DFT results

PBEsol gives InGaN2 [R3m] ((0001) in-plane biaxial strain of +0.75%) a calculated VBM–CBM gap of 0.18 eV. Measurements on In0.5Ga0.5N (alloy, wurtzite, P63mc) find a band gap of 1.75 eV (film, 295 K, optical absorption).